Simulation summary

| crystal | symmetry | experimental value | theory | remark | formation energy [eV per atom] |
|---|---|---|---|---|---|
| NiAs-type PtSn | P63/mmc | formation enthalpy -117.2 kJ/mol (298 K, direct calorimetry) | RPA@r²SCAN | doubtful: it includes the strain energy of another functional's geometry | -0.63 |
| Hf9Ni11 | I4/m | - | MACE-MPA-0 (machine-learned potential) | - | -0.45 |